SrPb2Te3 (P-3m1) was studied in SCAN, where its formation enthalpy equals -0.90 eV/atom.
Cu3Au-type VPt3 was studied in r2SCAN-L, where its net magnetic moment μ equals 0.32 Bohr magnetons per atom. As measured, VPt3 (Pm-3m) has a saturation moment per atom of 0.0253 μB (Cu3Au type, atomically ordered).
rhombohedral KLiTlP (#160) was studied in MVS, where its calculated direct gap E_g,dir equals 1.814 eV.
monoclinic S (#15) was studied in rev-vdW-DF2, where its hole effective mass (harmonic mean over directions) equals 0.401 m_0.
Within PBEsol+DMFT, trigonal Ti9Cd3CN2 (#164) is found to have a largest persistent d-electron local moment in the paramagnet of 0.237 Bohr magnetons, a largest unscreened (instantaneous) d-shell local moment of 1.645 Bohr magnetons and a quasiparticle mass enhancement of 1.326.
Within HSE06, monoclinic Fe5Ni4Si3 (#12) is found to have a net magnetic moment μ of 1.24 Bohr magnetons per atom.
Cu4Ca2SiGeS8 (Amm2) was studied in SevenNet-l3i5 (machine-learned potential), where its formation enthalpy equals -0.80 eV/atom.
andalusite (Al2SiO5) was studied in PBEsol, where its volume per atom equals 10.8 Å^3/atom. In experiments on it, the volume is 10.69 Å³/atom (diffraction).
tetragonal NaBaAgHfS4 (#112) was studied in SCAN (remark: doubtful: it includes the strain energy of another functional's geometry), where its formation enthalpy equals -1.56 eV/atom.
tetragonal Pb3HgS4 (#123) was studied in PET-MAD-S 1.6 (machine-learned potential), where its formation enthalpy equals -0.53 eV/atom.
tetragonal VCo4Ge6 (#121) was studied in PET-OMat-S (machine-learned potential), where its formation enthalpy equals -0.12 eV/atom.
Within SOGGA, trigonal Ti2Au4Cd3 (#164) is found to have a volume per atom of 17.4 Å^3/atom.